Cs2KNaOI2 [Immm] by r2SCAN => lattice parameter a 4.844 angstrom, unit-cell edge length b 5.795 angstrom, c 18.99 angstrom, mass density 3.724 g/cm^3, mean nearest-neighbor separation 2.917 angstrom, minimum first-shell distance around O 2.422 angstrom
Hf4IrAu [P4/mmm], +2% uniaxial strain along [001] by r2SCAN => lattice parameter a 3.220 angstrom, c 11.36 angstrom, mass density 15.56 g/cm^3, mean nearest-neighbor separation 2.905 angstrom, minimum first-shell distance around Au 2.973 angstrom, maximum first-shell bond length around gold 3.220 angstrom
SnPbGe4S2Te4 [Cm], (001) in-plane biaxial strain of +1.5% by HSE06 => lattice parameter a 23.31 angstrom, unit-cell edge length b 4.228 angstrom, c 7.155 angstrom, mass density 5.931 g/cm^3, mean nearest-neighbor separation 2.772 angstrom, minimum first-shell distance around Sn 2.634 angstrom
Sc2ZrZn [P4mm] by r2SCAN => lattice parameter a 3.268 angstrom, c 8.109 angstrom, mass density 4.726 g/cm^3, mean nearest-neighbor separation 2.953 angstrom
Ir3Au [R-3m], (0001) in-plane biaxial strain of +2% by r2SCAN => lattice parameter a 2.812 angstrom, c 26.88 angstrom, mass density 20.93 g/cm^3, mean nearest-neighbor separation 2.711 angstrom, minimum first-shell distance around Ir 2.678 angstrom, maximum first-shell bond length around iridium 2.857 angstrom
Zr6ScGa2N3 [C2/m] by r2SCAN => lattice parameter a 5.614 angstrom, unit-cell edge length b 9.684 angstrom, c 7.592 angstrom, mass density 6.402 g/cm^3, mean nearest-neighbor separation 2.429 angstrom, β (conventional cell) 103.5 °
F [R-3m], at 1.5 gigapascals by r2SCAN+D3(BJ) (remark: doubtful) => lattice parameter a 2.918 angstrom, c 10.25 angstrom, mass density 2.504 g/cm^3, mean nearest-neighbor separation 1.399 angstrom, minimum first-shell distance around F 1.399 angstrom, maximum first-shell bond length around fluorine 1.399 angstrom; vs observed: F2 (solid) at ambient pressure: density = 1.9 g/cm³
CdZn3O4 [P-4m2] by r2SCAN => lattice parameter a 3.290 angstrom, c 9.453 angstrom, mass density 6.047 g/cm^3, mean nearest-neighbor separation 2.003 angstrom
ordered Hf0.75Zr0.25GeSb [I4mm] by r2SCAN => lattice parameter a 5.384 angstrom, c 17.25 angstrom, mass density 9.328 g/cm^3, mean nearest-neighbor separation 2.832 angstrom, minimum first-shell distance around Hf 2.865 angstrom, maximum first-shell bond length around hafnium 3.144 angstrom
Ca3Se2Te [P-3m1], at 1 gigapascals by r2SCAN => lattice parameter a 4.274 angstrom, c 10.50 angstrom, mass density 4.055 g/cm^3, mean nearest-neighbor separation 3.003 angstrom, minimum first-shell distance around Ca 2.979 angstrom, maximum first-shell bond length around calcium 3.119 angstrom
FrRuF6 [R-3] by PBEsol (remark: doubtful) => lattice parameter a 8.052 angstrom, c 8.133 angstrom
LuCuO2 [R-3m], -1% biaxial strain in the (10-10) plane by HSE06 => lattice parameter a 3.457 angstrom, c 16.96 angstrom, mass density 7.746 g/cm^3, mean nearest-neighbor separation 1.915 angstrom, minimum first-shell distance around Cu 1.811 angstrom, maximum first-shell bond length around copper 1.811 angstrom
Ca3Ga2O6 [I4/mmm], at 6 gigapascals by r2SCAN => lattice parameter a 3.722 angstrom, c 18.66 angstrom, mass density 4.570 g/cm^3, mean nearest-neighbor separation 1.979 angstrom, minimum first-shell distance around Ga 1.842 angstrom, maximum first-shell bond length around gallium 1.900 angstrom
CdHg4Te5 [Imm2] by r2SCAN => lattice parameter a 4.656 angstrom, unit-cell edge length b 23.24 angstrom, c 6.557 angstrom, mass density 7.270 g/cm^3, mean nearest-neighbor separation 2.842 angstrom
Ga7P3As3Sb [R3m] by r2SCAN => lattice parameter a 3.988 angstrom, c 68.49 angstrom, mass density 4.898 g/cm^3, mean nearest-neighbor separation 2.411 angstrom
ScPd2Ga [P4/mmm] by r2SCAN => lattice parameter a 3.289 angstrom, c 5.977 angstrom, mass density 8.409 g/cm^3, mean nearest-neighbor separation 2.741 angstrom
SrInBi2 [C2/m] by PBEsol => lattice parameter a 7.014 angstrom, unit-cell edge length b 7.067 angstrom, c 4.833 angstrom, mass density 8.601 g/cm^3, mean nearest-neighbor separation 3.467 angstrom, mean interatomic distance between strontium and its 12 nearest neighbouring atoms 3.486 angstrom
Rb2TeS2 [Cmc21] by r2SCAN => lattice parameter a 7.719 angstrom, unit-cell edge length b 10.80 angstrom, c 7.906 angstrom, mass density 3.655 g/cm^3, mean nearest-neighbor separation 2.820 angstrom, minimum first-shell distance around Rb 3.403 angstrom
PbGe2Te3 [Cm], +2% biaxial strain in the (001) plane by r2SCAN => lattice parameter a 7.402 angstrom, unit-cell edge length b 13.26 angstrom, c 4.519 angstrom, mass density 6.381 g/cm^3, mean nearest-neighbor separation 2.846 angstrom, minimum first-shell distance around Te 2.778 angstrom
ordered PbSe0.5Te0.5 [Pmm2] by HSE06 => lattice parameter a 4.480 angstrom, unit-cell edge length b 6.357 angstrom, c 4.580 angstrom, mass density 7.904 g/cm^3, mean nearest-neighbor separation 3.059 angstrom, minimum first-shell distance around Pb 2.964 angstrom
ZrNi2Si2 [I4/mmm], (001) in-plane biaxial strain of -1.2% by r2SCAN => lattice parameter a 3.705 angstrom, c 9.759 angstrom, mass density 6.562 g/cm^3, mean nearest-neighbor separation 2.373 angstrom, minimum first-shell distance around Zr 2.867 angstrom, maximum first-shell bond length around zirconium 3.063 angstrom; vs observed: unstrained ZrNi2Si2 (I4/mmm): a = 3.75, c = 9.68 Å (diffraction)
Ta2W4Mo [R-3m], -0.8% uniaxial strain parallel to [0001] by r2SCAN => lattice parameter a 4.519 angstrom, c 19.38 angstrom, mass density 17.35 g/cm^3, mean nearest-neighbor separation 2.724 angstrom, minimum first-shell distance around Mo 2.738 angstrom, maximum first-shell bond length around molybdenum 2.764 angstrom
Re5Ga [Cmmm], +3% biaxial strain in the (100) plane by r2SCAN => lattice parameter a 3.846 angstrom, unit-cell edge length b 11.36 angstrom, c 4.126 angstrom, mass density 18.43 g/cm^3, mean nearest-neighbor separation 2.665 angstrom, minimum first-shell distance around Re 2.575 angstrom
ordered Mg0.4Zn0.6O [I-4m2], (001) in-plane biaxial strain of -3% by r2SCAN => lattice parameter a 3.132 angstrom, c 23.69 angstrom, mass density 4.642 g/cm^3, mean nearest-neighbor separation 1.959 angstrom, minimum first-shell distance around Zn 1.966 angstrom, maximum first-shell bond length around zinc 1.973 angstrom